First-principles data

HSE06 predicts that a (100) slab of LaSi₂TaO₈ (space group I4̄m2, #119) (10.3 Å slab) has a calculated lowest direct band-gap energy E_dir of 4.651 eV.
PBEsol predicts that a (112̄0) slab of AlGa₂As₃ (space group P3m1, #156) (10.0 Å slab) has a calculated lowest direct band-gap energy E_dir of 1.092 eV.
HSE06@PBE predicts that a (010) slab of CdAs (space group Pbca, #61) (3.9 Å slab) has a calculated lowest direct band-gap energy E_dir of 1.457 eV.
r2SCAN+D3(BJ) gives a 2D form of γ-GaSe (space group R3m, #160) (1-layer) a calculated lowest direct band-gap energy E_dir of 2.647 eV. Experimentally, GaSe (R3m) has a band gap of 2.3 eV (film, doped, 3 layers, 77 K, Scanning tunnelling spectroscopy).
HSE06 gives In₃Al₂P₂As₃ (space group R3m, #160) a calculated lowest direct band-gap energy E_dir of 1.444 eV.
HSE06 predicts that the (010) surface of CsHClF (space group Ima2) (10.3 Å film) has a calculated lowest direct band-gap energy E_dir of 6.324 eV.
PBE predicts that ordered Sn₀.₅Ge₀.₅O₂ (space group Pmn2₁, #31) has a calculated lowest direct band-gap energy E_dir of 0.797 eV.
HSE06@PBE gives a (110) slab of chalcopyrite-type LiPN₂ (8.1 Å slab) a calculated lowest direct band-gap energy E_dir of 4.388 eV.
PBEsol predicts that a 2D form of rhombohedral MoS₂ (5 ML) has a calculated lowest direct band-gap energy E_dir of 1.451 eV.
HSE06@PBE gives monoclinic NaOH (space group P21/m) a calculated lowest direct band-gap energy E_dir of 4.883 eV.
r2SCAN+rVV10 predicts that InGaS3 (space group C2/m) has a calculated lowest direct band-gap energy E_dir of 1.321 eV. When InGaS3 (P61) is measured, the band gap is 2.73 eV (imaging spectroscopic ellipsometry).
HSE06@PBE predicts that a (001) slab of α-cristobalite SiO₂ (space group P4₁2₁2, #92) (8.8 Å slab) has a calculated lowest direct band-gap energy E_dir of 5.574 eV. When bulk SiO2 (P42/mnm) is measured, the optical gap is 8.75 eV (single crystal, 290 K, optical absorption threshold).
LDA gives a (112̄0) slab of TlBiSeTe (space group R3m, #160) (4.4 Å slab) a calculated lowest direct band-gap energy E_dir of 1.224 eV.
PBE gives a (101̄0) slab of Ga₃PAs₂ (space group P6₃mc, #186) (3.4 Å slab) a calculated lowest direct band-gap energy E_dir of 1.846 eV.
HSE06 predicts that the (001) surface of rock-salt CsBr (space group Fm-3m) (10.8 Å film) has a calculated lowest direct band-gap energy E_dir of 5.312 eV. When bulk CsBr (CsCl type, Pm-3m) is measured, the band gap is 7.3 eV (mostly low-temperature values).
LDA gives a (112̄0) slab of BaSrPI (space group R3m, #160) (4.6 Å slab) a calculated lowest direct band-gap energy E_dir of 1.278 eV.
PBE gives a (010) slab of Ga₃AlP₂As₂ (space group Cm, #8) (6.0 Å slab) a calculated lowest direct band-gap energy E_dir of 0.569 eV.
r2SCAN gives NbFeSb (space group F-43m) a calculated lowest direct band-gap energy E_dir of 1.406 eV.
HSE06@PBE predicts that ordered Ga₀.₂Al₀.₈P (space group Imm2, #44) has a calculated lowest direct band-gap energy E_dir of 2.338 eV.
LDA predicts that a (010) slab of Ta₂O₅ (space group Cmmm, #65) (13.0 Å slab) has a calculated lowest direct band-gap energy E_dir of 1.907 eV. Experimentally, bulk Ta2O5 (Amm2) has a band gap of 4.0 eV (powder, diffuse reflectance).
HSE06@PBE predicts that a 2D form of ordered SnSe₁.₂₅S₀.₇₅ (space group Cm, #8) (2 ML) has a calculated lowest direct band-gap energy E_dir of 1.488 eV.
HSE06@PBE predicts that a sheet of SnPtSe4 (space group P21/m) (2 layers) has a calculated lowest direct band-gap energy E_dir of 1.400 eV.
PBEsol gives a (112̄0) slab of ordered CdSe₀.₅Te₀.₅ (space group P3m1, #156) (8.9 Å slab) a calculated lowest direct band-gap energy E_dir of 1.516 eV.
HSE06@PBE gives a (100) slab of ordered Ge₀.₅Si₀.₅O₂ (space group Cmmm, #65) (6.1 Å slab) a calculated lowest direct band-gap energy E_dir of 4.925 eV.